Simulation summary

Sn₃Fe₅ (P6₃/mcm, no. 193) was studied in r2SCAN meta-GGA, where its average volume per atom equals 16.6 Å3/atom.
Ga₈PbO₁₂F₄ (C2/m, no. 12) was studied in rev-vdW-DF2, where its average volume per atom equals 11.6 Å3/atom.
GaCuCa (Pnma, no. 62) was studied in DFT (PBEsol), where its average volume per atom equals 18.8 Å3/atom.
Within r2SCAN meta-GGA, SrCu₂B₂O₆ (I-42m, no. 121) is found to have an average volume per atom of 12.3 Å3/atom. In experiments on SrCu2B2O6 (I-42m), the volume is 12.21 Å³/atom (100 K, diffraction).
Ti₁₃PtO₂₈ (C2, no. 5) was studied in r2SCAN+U, where its average volume per atom equals 11.5 Å3/atom.
Within r2SCAN+rVV10, Ca₂C₃ (Pa-3, no. 205) is found to have an average volume per atom of 16.4 Å3/atom.
Within r2SCAN meta-GGA, Pt₉Co₂ (P-3m1, no. 164) is found to have an average volume per atom of 14.7 Å3/atom.
RuCo₁₄Sr₈LiO₃₂ (Pm, no. 6) was studied in r2SCAN+U, where its average volume per atom equals 11.2 Å3/atom.
Ni₄O₅H₃F (P2/m, no. 10) was studied in r2SCAN+U, where its average volume per atom equals 8.5 Å3/atom.
Ni₂MgGe₂ (I4/mmm, no. 139) was studied in r2SCAN meta-GGA, where its average volume per atom equals 15.1 Å3/atom.
Within r2SCAN+rVV10, CdS (P4₂/mnm, no. 136) is found to have an average volume per atom of 26.3 Å3/atom. Experimentally, CdS (F-43m) has a volume of 24.81 Å³/atom (diffraction).
Within optB86b-vdW, NbAlF₈ (P-1, no. 2) is found to have an average volume per atom of 13.3 Å3/atom.
Within r2SCAN+rVV10, Nb₂TaRbO₈ (C2/c, no. 15) is found to have an average volume per atom of 14.0 Å3/atom.
Within r2SCAN meta-GGA, GaSr₃LiAs₂S₂ (P2/m, no. 10) is found to have an average volume per atom of 24.9 Å3/atom.
MgCu₂SiS₄ (Pmn2₁, no. 31) was studied in HSE06 hybrid DFT, where its average volume per atom equals 19.0 Å3/atom. Experimentally, it has a volume of 18.83 Å³/atom (293 K, diffraction).
CaSr₄O₅ (P3m1, no. 156) was studied in r2SCAN meta-GGA, where its average volume per atom equals 17.5 Å3/atom.